First-principles data

At the r2SCAN level, ZrSnTe4 (Cmc21) shows a volume of 34 Å³ per atom. According to r2SCAN, monoclinic Ac5O12Pt2 (C2/m) has a volume of 17 Å³ per atom. According to r2SCAN, orthorhombic AgAl2Sc (Pnma) has a volume of 18 Å³ per atom. According to r2SCAN, Ti4Ir3 (P-1) has a volume of 15 Å³ per atom. According to r2SCAN+rVV10, rhombohedral S2Sb4Se (R-3m) has a volume of 27 Å³ per atom. According to r2SCAN, ZrTe4 (I41/amd) has a volume of 31 Å³ per atom. At the rev-vdW-DF2 level, TiSBr (Pmmn) shows a volume of 21 Å³ per atom. At the r2SCAN level, tetragonal GeTa2 (I4/mcm) shows a volume of 17 Å³ per atom. According to r2SCANh, ferroelectric LiNbO3 (R3c) has a volume of 10 Å³ per atom. In experiments on it, the volume is 10.62 Å³/atom (293 K, diffraction). According to r2SCAN, orthorhombic SSc2Si (Cmcm) has a volume of 18 Å³ per atom. At the HSE06 level, tetragonal As3Cd4Cs (P4/mmm) shows a volume of 28 Å³ per atom. When As3Cd4Cs (P4/mmm) is measured, the volume is 27.29 Å³/atom (200 K, diffraction). According to r2SCAN+rVV10, CsCl-type LaZn has a volume of 26 Å³ per atom. In experiments on LaZn (Pm-3m), the volume is 26.37 Å³/atom (diffraction).